Simulation summary

Task: estimate the r²SCAN+rVV10 result for SrThAsN (space group F-43m).
Answer: theoretical min. direct gap 0.77 eV

Task: estimate the HSE06 hybrid DFT result for TlAgAlOF$_5$ (space group Imma).
Answer: theoretical min. direct gap 2.11 eV

Q: What does HSE06 hybrid DFT give for MgHfO2F2 (space group Cmmm)?
A: The theoretical min. direct gap is 6.86 eV and the theoretical band gap including spin-orbit coupling is 6.70 eV.

Task: estimate the r²SCAN+rVV10 result for lithium aluminum diselenide (space group P-4m2).
Answer: theoretical min. direct gap 2.91 eV
In the lab, LiAlSe2 (Pna21) shows a band gap of 3.6 eV (powder, optical band gap).

Task: estimate the HSEsol result for cubic GeTe (space group Fm-3m).
Answer: theoretical min. direct gap 0.33 eV, theoretical band gap including spin-orbit coupling 0.19 eV, theoretical density 6.49 g cm⁻³ and formation energy ΔE$_{cp}$ relative to the most competing phases 30 meV atom⁻¹
Measurements on GeTe (Fm-3m) find a density of 6.16 g/cm³ (cubic, 298 K). Measurements on GeTe (amorphous) find an optical gap of 0.7 eV (amorphous).

Task: estimate the HSE06+D3 result for SrBiO$_2$Br (space group Pnma).
Answer: theoretical min. direct gap 4.44 eV, theoretical density 6.76 g cm⁻³ and formation energy ΔE$_{cp}$ relative to the most competing phases 20 meV atom⁻¹

Task: estimate the HSE06 hybrid DFT result for 2H-CuAlO$_2$.
Answer: theoretical min. direct gap 3.94 eV

Task: estimate the HSE06 hybrid DFT result for CaMnNH (space group P2$_1$/m).
Answer: theoretical min. direct gap 1.78 eV

Q: What does r²SCAN+rVV10 give for Th(TeO$_3$)$_2$ (space group P2$_1$/c)?
A: The theoretical min. direct gap is 4.12 eV.

Task: estimate the HSE06 hybrid DFT result for NaSi3As3 (space group Cmc21).
Answer: theoretical min. direct gap 1.68 eV

Task: estimate the HSE06 hybrid DFT result for NaCuSb$_2$ (space group Pna2$_1$).
Answer: theoretical min. direct gap 1.07 eV, theoretical density 5.45 g cm⁻³ and formation energy ΔE$_{cp}$ relative to the most competing phases 49 meV atom⁻¹

Task: estimate the HSE06 hybrid DFT result for KInGe3Si2 (space group Cmc21).
Answer: theoretical min. direct gap 0.28 eV

Task: estimate the HSE06 hybrid DFT result for CaLaO(O$_2$)F (space group Cm).
Answer: theoretical min. direct gap 5.83 eV

Q: What does HSE06 hybrid DFT give for Th(CN$_2$)$_2$ (space group Fddd)?
A: The theoretical min. direct gap is 4.54 eV.

Task: estimate the HSE06 hybrid DFT result for AgScTe2 (space group P3m1).
Answer: theoretical min. direct gap 1.80 eV

Q: What does HSE06 hybrid DFT give for La$_2$AgAuO$_6$ (space group C2/m)?
A: The theoretical min. direct gap is 2.17 eV.